{"formula": "C12H24N2Te2", "sg": "P-1", "xc": "TASK", "calculated band gap [eV]": 1.34}
{"formula": "PbHgS2", "sg": "P3m1", "case": "at a pressure of 2 GPa", "xc": "HSE06@PBE", "calculated band gap [eV]": 1.43}
{"formula": "Ag2ZnSiS4", "sg": "Pc", "experiment": "optical gap 3.28 eV (at an unstated temperature, by diffuse reflectance spectroscopy)", "xc": "SCAN0", "calculated band gap [eV]": 3.88}
{"formula": "β-Mn2V2O7", "experiment": "band gap 1.75 eV (beta, monoclinic thortveitite-like, powder, UV-vis diffuse reflectance)", "xc": "HSE06", "calculated band gap [eV]": 2.63}